| formula | space group | case | method | remark | volume [Å³/atom] | expt. |
|---|---|---|---|---|---|---|
| Co$_7$Ge | Pmm2, no. 25 | - | MACE-MPA-0 (machine-learned potential) | - | 11 | - |
| Pd$_2$RhY$_2$LaGe$_3$ | Amm2, no. 38 | - | MACE-MPA-0 (machine-learned potential) | - | 21 | - |
| NaLaZr2O6 | R3 | - | PET-MAD-S 1.6 (machine-learned potential) | - | 14 | - |
| Ni$_3$Mo | P6$_3$/mmc, no. 194 | - | EAM (force field) | - | 12 | Ni3Mo (Pmmn): volume 11.90 Å³/atom (diffraction) |
| cesium hexafluoroiodate(V) (CsIF$_6$) | R$\bar{3}$, no. 148 | - | DFT-r2SCAN | - | 19 | - |
| Al$_2$Co$_8$TaW | P3m1, no. 156 | - | DFT-PBEsol | - | 12 | - |
| HgZn3STe3 | R3m | - | MACE-MPA-0 (machine-learned potential) | - | 29 | - |
| Al$_3$InPAs$_3$ | Pmm2, no. 25 | uniaxial strain ε = -0.8% along [001] | MACE-MPA-0+D3(BJ) (machine-learned potential) | - | 23 | - |
| RuNiAl2 | P4/mmm | +1% biaxial strain in the (100) plane | PET-OMat-S (machine-learned potential) | - | 13 | - |
| Lu$_2$C | R$\bar{3}$m, no. 166 | - | CHGNet 0.3.0 (machine-learned potential) | - | 21 | - |
| ordered MnTe$_{0.375}$Se$_{0.625}$ | Cm, no. 8 | - | rVV10 | not the ground state | 22 | - |
| naldrettite (Pd$_2$Sb) | - | - | SOGGA | - | 17 | - |
| TaV$_2$C$_2$ | C2/c, no. 15 | - | DFT-HSE06 | - | 11 | - |
| C$_{14}$H$_{10}$Br$_2$ | P2$_1$/c, no. 14 | at 0.5 gigapascals | HSE06+D3 | - | 11 | C14H10Br2 (P21/c) at ambient pressure: volume 11.83 Å³/atom (293 K, diffraction) |
| palladium(II) metaarsenate (PdAs$_2$O$_6$) | P$\bar{3}$1m, no. 162 | - | DFT-r2SCAN | - | 11 | - |
| AuCs$_2$H$_5$ | I4mm, no. 107 | -2% (001) biaxial strain | MS2 | - | 23 | - |
| Sn$_3$PdBa | I4mm, no. 107 | - | SevenNet-l3i5 (machine-learned potential) | - | 28 | - |
| sodium metatantalate (NaTaO$_3$) | Fd$\bar{3}$m, no. 227 | - | DFT (LDA) | - | 14 | NaTaO3 (Pnma): volume 11.74 Å³/atom (diffraction) |
| FeZrF6 | P4/mmm | P4/mmm order with 67% unlike pairs | DFT-PBEsol | - | 17 | - |
| CoPt$_7$ | I4/mmm, no. 139 | - | MACE-MPA-0 (machine-learned potential) | not the ground state | 15 | - |
| Pd$_2$NpGe$_2$ | I4/mmm, no. 139 | - | HISS | doubtful: it relaxed to a cell whose proportions differ from the given one's by over 8% | 19 | - |
| Al$_7$AsSb$_6$ | I$\bar{4}$m2, no. 119 | - | DFT-HSE06 | - | 28 | - |
| WZrSe$_2$Te$_2$ | P$\bar{3}$m1, no. 164 | - | r2SCAN+rVV10 | - | 25 | - |
| Ga$_2$AlAg$_3$S$_6$ | P31c, no. 159 | - | DFT-PBEsol | - | 18 | - |